Within DFT-LDA, HfSnO4 [Cmmm] is found to have an atomic volume of 12 Å³/atom.
Within PBEsol+D3(BJ), CuSe [P63mc] (remark: doubtful: it includes the strain energy of another functional's geometry) is found to have a formation energy from the elements of 0.0 eV/atom. As measured, CuSe (P63/mmc) has a formation enthalpy of -39.6 kJ/mol (at 298 K, by calorimetry).
Within DFT (PBEsol), trigonal Ca₂AsCl [P3m1] (under biaxial strain of -1.5% in the (0001) plane) (remark: without LO-TO splitting) is found to have a top zone-centre optical mode of 254 1/cm.
2H-WSe₂ was studied in rVV10, where its VRH shear modulus G equals 33.87 GPa, its Hill Young's modulus EH equals 83.35 GPa, its c11 equals 176.1 GPa, its c12 equals 37.74 GPa and its c13 equals 14.04 GPa. When WSe2 (P63/mmc) is measured, the Young's modulus is 258.6 GPa (monolayer).
PbSn [Pm-3m] was studied in DFT-LDA (remark: doubtful), where its total-energy difference E − E_F222 equals 1.960 meV atom⁻¹.
Within r2SCAN meta-GGA, orthorhombic Al₄PAs₃ [Pmm2] (ε_biax = -2.4% in the (001) plane, all other strains zero) is found to have a me* of 0.30 mₑ.
Within DFT (PBEsol), MnFe6Ni [P4/mmm] is found to have a density ρ of 8.540 g/cm³, a ⟨dNN⟩ of 2.418 Å, an a of 3.961 Å, a c of 5.560 Å and a Ni-site bond length averaged over the 8 nearest neighbours of 2.424 Å.
Within rSCAN, cubic RbCaF₃ is found to have a theoretical minimum direct band gap of 7.543 eV. When it is measured, the band gap is 10.8 eV (perovskite, impurity luminescence excitation spectrum).
Within PBE+D3, monoclinic Zn₂As₃I [C2/c] (uniaxial [010] strain of +0.75%) is found to have an atomic volume of 24 Å³/atom.
DyCr6In2Sn4 [Cmmm] was studied in DFT (PBE), where its a equals 5.698 Å, its cell length b equals 9.424 Å and its c equals 9.290 Å.
Within r2SCAN meta-GGA, orthorhombic TaNb₂P₃ [Fdd2] is found to have a longest center-to-vertex distance in the P coordination polyhedron of 2.543 Å.
Within HSE06 hybrid DFT, tetragonal Si₂GeSn [P-4m2] (under biaxial strain of +2.4% in the (001) plane) is found to have a theoretical energy gap of 0.5 eV.
Within r2SCAN meta-GGA, InSc2AlN4 [P-4m2] (+0.75% biaxial strain in the (001) plane) is found to have an atomic volume of 14 Å³/atom.
Within PET-OMat-S (machine-learned potential), MgCdZn2O4 [Amm2] (+0.8% uniaxial strain along [010]) is found to have an atomic volume of 14 Å³/atom.
orthorhombic MgHgZnTe₃ [Imm2] was studied in DFT (PBEsol), where its a equals 4.466 Å, its cell length b equals 4.484 Å, its c equals 19.10 Å, its density ρ equals 5.843 g/cm³ and its ⟨dNN⟩ equals 2.719 Å.
Within DFT (PBEsol), tetragonal PbCdSe₂ [P4/mmm] (remark: without LO-TO splitting) is found to have a top zone-centre optical mode of 128 1/cm.
Within DFT (PBE), rock-salt CsF [Fm-3m] (+3% biaxial strain in the (001) plane) is found to have a minimum optical phonon frequency ω_min at the Γ point (imaginary modes negative) of 69.27 1/cm.
Within DFT (PBE), orthorhombic NaGe₂N₃ [Cmc2₁] (uniaxial [010] strain of -0.75%) is found to have an atomic volume of 13 Å³/atom.
InTe [P63/mmc] was studied in DFT-LDA (remark: doubtful: the gap is so narrow that the bands may be crossed or inverted), where its theoretical energy gap equals 0.1 eV. Experimentally, InTe (P63/mmc) has a band gap of 2.1 eV (film, 1 layer, scanning tunnelling spectroscopy).
tetragonal GaSb [I-4m2] was studied in RPBE, where its theoretical energy gap equals 0.0 eV. When GaSb (sphalerite, F-43m) is measured, the band gap is 0.7 eV.
Within Stillinger-Weber (force field), trigonal Cd₄Zn₂S₅Te [P3m1] is found to have a VRH shear modulus G of 38.47 GPa, a Hill Young's modulus EH of 98.17 GPa, a c11 of 134.8 GPa, a c12 of 48.74 GPa, a c13 of 41.72 GPa and a c33 of 124.9 GPa.
Within PET-OMat-S (machine-learned potential), MoNiSi2 [Pmn21] is found to have an atomic volume of 13 Å³/atom.
Within SevenNet-0 (machine-learned potential), monoclinic PtCu₃Al₈ [C2] is found to have a formation energy from the elements of -0.3 eV/atom.
trigonal In₃P₂Sb [P3m1] was studied in DFT-LDA, where its minimum optical phonon frequency ω_min at the Γ point (imaginary modes negative) equals 32.57 1/cm.